First-principles data

Q: What does MACE-MPA-0 (machine-learned potential) give for ZrVSiN (space group R3m)?
A: The C44 is 50.49 GPa, the polycrystalline Poisson's ratio ν (Hill average) is 0.365, the longitudinal sound velocity vl (polycrystalline) is 5.566 km/s, the polycrystalline shear wave velocity is 2.568 km/s and the θD^el is 360.6 K.

Task: estimate the GLLB-SC result for the gallium aluminum oxide Ga3AlO6 (space group Cm) (+1.5% uniaxial deformation along [001]).
Answer: computed band gap 4.77 eV
In experiments on Al0.5Ga1.5O3 (alloy, monoclinic beta, C2/m), the band gap is 5.15 eV (film, XPS energy loss onset).

Task: estimate the DFT-PBEsol result for InBPAs (space group R3m).
Answer: frequency of the lowest Γ-point optical mode (negative values denote imaginary frequencies) 66.65 cm-1

Q: What does GW (G0W0@PBE) give for the barium tin titanium oxide Ba2SnTiO6 (space group P4mm)?
A: The computed band gap is 3.79 eV.